{"compound": "orthorhombic W4Si3Ge5", "space_group": "#44", "method": "hybrid DFT (HSE06)", "V/N [Å3/atom]": 14.3}
{"compound": "orthorhombic Ge3SiO8", "space_group": "#65", "method": "DFT (LDA)", "V/N [Å3/atom]": 8.8}
{"compound": "spinel cadmium aluminate", "method": "rev-vdW-DF2", "V/N [Å3/atom]": 10.8}
{"compound": "layered hexagonal MgMoN2", "system": "-1% uniaxial strain along [0001]", "method": "BEEF-vdW", "V/N [Å3/atom]": 9.8, "expt.": "unstrained MgMoN2 (P63/mmc): volume 9.68 Å³/atom (298 K, diffraction)"}
{"compound": "tetragonal CoNiHg2", "space_group": "#123", "method": "r2SCAN+rVV10", "remark": "not the ground state", "V/N [Å3/atom]": 15.3}
{"compound": "orthorhombic ZrTi3N2", "space_group": "#74", "system": "at 2 GPa", "method": "PET-OMat-S (machine-learned potential)", "V/N [Å3/atom]": 13.3}
{"compound": "rhombohedral YAgSSe", "space_group": "#166", "method": "N12", "V/N [Å3/atom]": 22.5}
{"compound": "orthorhombic RbYLuF7", "space_group": "#38", "method": "r2SCAN+D3(BJ)", "V/N [Å3/atom]": 16.6}
{"compound": "tetragonal TaNbMn2", "space_group": "#123", "method": "r2SCAN+rVV10", "V/N [Å3/atom]": 14.1}
{"compound": "triclinic Be2Zn3CdSe3STe2", "space_group": "#1", "method": "hybrid DFT (HSE06)", "V/N [Å3/atom]": 23.0}
{"compound": "triclinic Sr4Au4InAg3", "space_group": "#1", "method": "DFT (r2SCAN)", "V/N [Å3/atom]": 25.4}
{"compound": "rhombohedral NaTlS2", "space_group": "#166", "method": "PET-OMat-S (machine-learned potential)", "V/N [Å3/atom]": 23.0}